## half-Heusler CoVGe
DFT-HSE06 results
volume per atom: 13.4 Å^3/atom

## α-titanium, ε_[1-100] = -2.4%, uniaxial
GFN1-xTB (tight binding) results
volume per atom: 18.1 Å^3/atom
experimental value: unstrained Ti (P63/mmc): volume 17.66 Å³/atom (diffraction)